{"compound": "BiSbSeTe2", "space_group": "Cm", "method": "revPBE", "remark": "doubtful: the gap is so narrow that the bands may be crossed or inverted", "calculated band gap [eV]": 0.14}
{"compound": "Hf2Ta2CN3", "space_group": "P-6m2", "method": "DFT-r2SCAN", "calculated band gap [eV]": 0.00}
{"compound": "Zn6Te5O", "space_group": "P31m", "method": "DFT-PBEsol", "calculated band gap [eV]": 0.00}
{"compound": "MnGe", "space_group": "P213", "method": "DFT-PBEsol", "calculated band gap [eV]": 0.00, "lab value": "band gap 0 eV (a metal, no gap)"}
{"compound": "Ti2HfBaO7", "space_group": "Imma", "system": "at 16 GPa", "method": "DFT-PBEsol", "calculated band gap [eV]": 2.61}
{"compound": "SnCdI4", "system": "2D sheet", "method": "DFT-HSE06", "calculated band gap [eV]": 2.73}
{"compound": "paraelectric LiNbO3", "space_group": "R-3c", "method": "HSE06@PBE", "calculated band gap [eV]": 4.46, "lab value": "LiNbO3 (R3c): band gap 4.0 eV (approximate)"}
{"compound": "Nb2ZrN3", "space_group": "Immm", "system": "+2% biaxial strain in the (001) plane, other dimensions held", "method": "DFT (LDA)", "calculated band gap [eV]": 0.00}
{"compound": "Lu2GeSiO7", "space_group": "Pm", "method": "HSE06@PBE", "calculated band gap [eV]": 5.84}
{"compound": "ordered Sn0.5Ge2.5N4", "space_group": "R-3m", "system": "+1% uniaxial strain along [1-100]", "method": "DFT-PBEsol", "calculated band gap [eV]": 0.91}
{"compound": "TiCuRbN2", "space_group": "P-4m2", "system": "+1.6% biaxial strain in the (110) plane", "method": "DFT-PBEsol", "calculated band gap [eV]": 0.68}
{"compound": "MoZrN2", "space_group": "R-3m", "system": "+1.5% biaxial strain in the (10-10) plane", "method": "DFT-PBE", "calculated band gap [eV]": 0.00}
{"compound": "Nb2TaN3", "space_group": "C2/m", "method": "DFT (LDA)", "calculated band gap [eV]": 0.00}
{"compound": "Co7Ti4Si6", "space_group": "Im-3m", "system": "on the lattice of Ti4Co7Ge6", "method": "DFT-PBE", "calculated band gap [eV]": 0.00}
{"compound": "Co3Ni4Cu3", "space_group": "P3m1", "system": "-3% biaxial strain in the (0001) plane, other dimensions held", "method": "DFT-PBEsol", "calculated band gap [eV]": 0.00}
{"compound": "α-quartz SiO2", "space_group": "P3121", "method": "HSE06@PBE", "calculated band gap [eV]": 7.67, "lab value": "band gap 9.0 eV (quartz, approximate)"}